r²SCAN gives C49 ZrSi₂ a density of 4.870 g/cm³, a mean distance to the nearest neighbour of 2.570 Å, a lattice constant a of 3.688 Å, a lattice constant b of 14.87 Å, a lattice constant c of 3.665 Å and a mean distance from Zr to its 10 nearest neighbours of 2.814 Å. When ZrSi2 (Cmcm) is measured, the density is 4.88 g/cm³ (orthorhombic, theoretical density) and a = 3.698, b = 14.761, c = 3.665 Å (X-ray powder diffraction, on the paper's own axes).
r²SCAN predicts that monoclinic AgPtCu₂ in No. 13 (2 + 2 superlattice) has a density of 12.62 g/cm³, a mean distance to the nearest neighbour of 2.637 Å, a lattice constant a of 4.533 Å, a lattice constant b of 5.576 Å, a lattice constant c of 4.773 Å and a β of the conventional cell of 110.3 °.
r²SCAN+D3(BJ) gives laitakarite (Bi₄Se₂S) a density of 8.130 g/cm³, a mean distance to the nearest neighbour of 2.926 Å, a lattice constant a of 4.226 Å, a lattice constant c of 40.64 Å and a mean distance from Se to its 3 nearest neighbours of 2.875 Å. As measured, Bi4Se2S (R-3m) has a density of 8.28 g/cm³ (laitakarite) and a = 4.225, c = 39.93 Å (laitakarite).
r²SCAN gives orthorhombic Zr₄TaWAu₂ in No. 51 (2 + 2 superlattice) a density of 11.86 g/cm³, a mean distance to the nearest neighbour of 2.899 Å, a lattice constant a of 4.825 Å, a lattice constant b of 6.753 Å, a lattice constant c of 9.659 Å and a mean distance from W to its 8 nearest neighbours of 2.884 Å.
r²SCAN gives sylvite (KCl) a density of 1.987 g/cm³, a mean distance to the nearest neighbour of 3.147 Å, a lattice constant a of 6.293 Å and a mean distance from Cl to its 6 nearest neighbours of 3.147 Å. As measured, it has a density of 1984 kg/m³, or 1.984 g/cm³ (sylvine) and a = 6.293 Å (sylvite).
HSE06 gives monoclinic Lu₂TaNbO₈ in No. 5 (1 + 1 superlattice) a density of 8.757 g/cm³, a mean distance to the nearest neighbour of 1.945 Å, a lattice constant a of 6.939 Å, a lattice constant b of 10.86 Å, a lattice constant c of 5.028 Å and a β of the conventional cell of 131.2 °.
PBEsol predicts that FeCo2Ni2 in P4/m (1 + 1 superlattice) has a density of 9.180 g/cm³, a mean distance to the nearest neighbour of 2.431 Å, a lattice constant a of 5.469 Å, a lattice constant c of 3.521 Å, a mean distance from Ni to its 12 nearest neighbours of 2.461 Å and a mean distance from Co to its 12 nearest neighbours of 2.459 Å.
r²SCAN+D3(BJ) gives rhombohedral AcHFI in No. 160 a density of 6.687 g/cm³, a mean distance to the nearest neighbour of 2.688 Å, a lattice constant a of 4.238 Å, a lattice constant c of 17.91 Å and a mean distance from F to its 6 nearest neighbours of 2.587 Å.
r²SCAN+rVV10 gives trigonal HfNbSe₂Te₂ in No. 156 a density of 7.237 g/cm³, a mean distance to the nearest neighbour of 2.704 Å, a lattice constant a of 3.724 Å, a lattice constant c of 13.08 Å and a mean distance from Se to its 3 nearest neighbours of 2.635 Å.
PBEsol predicts that MnCu in Pmmm (1 + 1 superlattice) has a density of 8.697 g/cm³, a mean distance to the nearest neighbour of 2.244 Å, a lattice constant a of 2.387 Å, a lattice constant b of 4.228 Å, a lattice constant c of 6.725 Å and a mean distance from Mn to its 11 nearest neighbours of 2.535 Å.
r²SCAN predicts that Ca2Pd2In in Immm has a density of 5.870 g/cm³, a mean distance to the nearest neighbour of 2.859 Å, a lattice constant a of 4.470 Å, a lattice constant b of 5.862 Å, a lattice constant c of 8.806 Å and a mean distance from Pd to its 3 nearest neighbours of 2.733 Å.
r²SCAN predicts that tetragonal Co₄ZrTiSi₄ in No. 123 (1 + 1 superlattice) has a density of 6.254 g/cm³, a mean distance to the nearest neighbour of 2.338 Å, a lattice constant a of 3.677 Å, a lattice constant c of 9.569 Å, a mean distance from Zr to its 16 nearest neighbours of 2.947 Å and a mean distance from Ti to its 16 nearest neighbours of 2.917 Å.
r²SCAN predicts that rhombohedral MgCdGe₂P₄ in No. 160 (2 + 2 superlattice) has a density of 3.696 g/cm³, a mean distance to the nearest neighbour of 2.349 Å, a lattice constant a of 3.993 Å, a lattice constant c of 79.23 Å, a mean distance from Mg to its 4 nearest neighbours of 2.478 Å and a mean distance from Cd to its 4 nearest neighbours of 2.500 Å.
r²SCAN gives tetragonal Cr₂Ga in No. 139 a density of 7.847 g/cm³, a mean distance to the nearest neighbour of 2.447 Å, a lattice constant a of 2.951 Å, a lattice constant c of 8.443 Å and a mean distance from Ga to its 14 nearest neighbours of 2.710 Å.
rev-vdW-DF2 gives LiTlBr2Cl2 in P21/m (2 + 2 superlattice) a density of 4.668 g/cm³, a mean distance to the nearest neighbour of 2.589 Å, a lattice constant a of 6.574 Å, a lattice constant b of 3.970 Å, a lattice constant c of 12.06 Å and a β of the conventional cell of 91.79 °.
PBEsol gives monoclinic CrMnAsP in No. 6 (1 + 1 superlattice) a density of 6.900 g/cm³, a mean distance to the nearest neighbour of 2.309 Å, a lattice constant a of 5.413 Å, a lattice constant b of 3.135 Å, a lattice constant c of 6.036 Å and a β of the conventional cell of 90.25 °.
r²SCAN+rVV10 gives monoclinic SnBiSe₃ in No. 11 a density of 6.805 g/cm³, a mean distance to the nearest neighbour of 2.808 Å, a lattice constant a of 7.129 Å, a lattice constant b of 4.062 Å, a lattice constant c of 9.831 Å and a β of the conventional cell of 104.6 °.
PBEsol gives LiSmTeSe in R3m (1 + 1 superlattice) a density of 5.870 g/cm³, a mean distance to the nearest neighbour of 2.894 Å, a lattice constant a of 4.237 Å, a lattice constant c of 19.86 Å, a mean distance from Se to its 6 nearest neighbours of 2.874 Å and a mean distance from Te to its 6 nearest neighbours of 3.040 Å.
HSE06 predicts that BaCaO4 in Cmme (2 + 2 superlattice) has a density of 4.581 g/cm³, a mean distance to the nearest neighbour of 1.819 Å, a lattice constant a of 5.114 Å, a lattice constant b of 6.854 Å, a lattice constant c of 9.984 Å and a mean distance from Ba to its 10 nearest neighbours of 2.721 Å.
r²SCAN predicts that orthorhombic V₂SnSb in No. 47 (1 + 1 superlattice) has a density of 7.288 g/cm³, a mean distance to the nearest neighbour of 2.723 Å, a lattice constant a of 4.552 Å, a lattice constant b of 5.446 Å, a lattice constant c of 9.439 Å and a mean distance from Sn to its 6 nearest neighbours of 2.758 Å.
PBEsol gives A15 V₃Ga a density of 6.938 g/cm³, a mean distance to the nearest neighbour of 2.440 Å, a lattice constant a of 4.740 Å and a mean distance from Ga to its 12 nearest neighbours of 2.650 Å. Measurements on V3Ga (Pm-3n) find a density of 6.6 g/cm³ (A15 (Cr3Si type)) and a = 4.816 Å (A15).
r²SCAN predicts that tetragonal Ca₂Cu₂BiSb in No. 115 (1 + 1 superlattice) has a density of 6.301 g/cm³, a mean distance to the nearest neighbour of 2.834 Å, a lattice constant a of 4.645 Å, a lattice constant c of 6.570 Å, a mean distance from Bi to its 4 nearest neighbours of 2.879 Å and a mean distance from Sb to its 4 nearest neighbours of 2.811 Å.
HSE06 gives MgZnS2 in P3m1 (3 + 3 superlattice) a density of 2.995 g/cm³, a mean distance to the nearest neighbour of 2.384 Å, a lattice constant a of 3.921 Å, a lattice constant c of 19.21 Å, a mean distance from Zn to its 4 nearest neighbours of 2.376 Å and a mean distance from Mg to its 4 nearest neighbours of 2.427 Å.
r²SCAN predicts that Ba2Cu2BiAs in P-3m1 (2 + 2 superlattice) has a density of 6.763 g/cm³, a mean distance to the nearest neighbour of 2.909 Å, a lattice constant a of 4.543 Å, a lattice constant c of 18.84 Å, a mean distance from Bi to its 3 nearest neighbours of 2.623 Å and a mean distance from As to its 3 nearest neighbours of 2.623 Å.
r²SCAN gives rhombohedral Ca₄Cu₃Ag₃Ga₂ in No. 166 (1 + 1 superlattice) a density of 5.707 g/cm³, a mean distance to the nearest neighbour of 2.802 Å, a lattice constant a of 5.546 Å, a lattice constant c of 26.67 Å, a mean distance from Ag to its 6 nearest neighbours of 2.835 Å and a mean distance from Cu to its 6 nearest neighbours of 2.692 Å.
PBEsol gives tetragonal CrCoCuIn in No. 123 (2 + 2 superlattice) a density of 8.881 g/cm³, a mean distance to the nearest neighbour of 2.568 Å, a lattice constant a of 4.214 Å, a lattice constant c of 12.18 Å, a mean distance from Co to its 8 nearest neighbours of 2.558 Å and a mean distance from Cu to its 8 nearest neighbours of 2.643 Å.
r²SCAN gives ZnHgAs2P2 in C2 (1 + 1 superlattice) a density of 5.999 g/cm³, a mean distance to the nearest neighbour of 2.388 Å, a lattice constant a of 10.59 Å, a lattice constant b of 4.463 Å, a lattice constant c of 7.417 Å and a β of the conventional cell of 131.0 °.
PBEsol gives Ti2W4MnCo in P-4m2 (1 + 1 superlattice) a density of 13.70 g/cm³, a mean distance to the nearest neighbour of 2.618 Å, a lattice constant a of 4.341 Å, a lattice constant c of 6.078 Å, a mean distance from Mn to its 8 nearest neighbours of 2.614 Å and a mean distance from Co to its 8 nearest neighbours of 2.614 Å.
r²SCAN+D3(BJ) gives trigonal HfZrSe₂Te₂ in No. 156 (1 + 1 superlattice) a density of 6.728 g/cm³, a mean distance to the nearest neighbour of 2.747 Å, a lattice constant a of 3.872 Å, a lattice constant c of 12.98 Å, a mean distance from Zr to its 6 nearest neighbours of 2.794 Å and a mean distance from Hf to its 6 nearest neighbours of 2.774 Å.
r²SCAN gives tetragonal HfV₃ in No. 129 a density of 8.898 g/cm³, a mean distance to the nearest neighbour of 2.647 Å, a lattice constant a of 3.074 Å, a lattice constant c of 13.08 Å and a mean distance from Hf to its 13 nearest neighbours of 3.048 Å.
HSE06+D3 predicts that monoclinic InSeH in No. 6 has a density of 4.278 g/cm³, a mean distance to the nearest neighbour of 2.008 Å, a lattice constant a of 4.023 Å, a lattice constant b of 10.79 Å, a lattice constant c of 4.023 Å and a β of the conventional cell of 120.0 °.
r²SCAN predicts that monoclinic TiGeO₄ in No. 4 (4 + 4 superlattice) has a density of 3.023 g/cm³, a mean distance to the nearest neighbour of 1.772 Å, a lattice constant a of 5.158 Å, a lattice constant b of 5.381 Å, a lattice constant c of 14.60 Å and a β of the conventional cell of 90.15 °.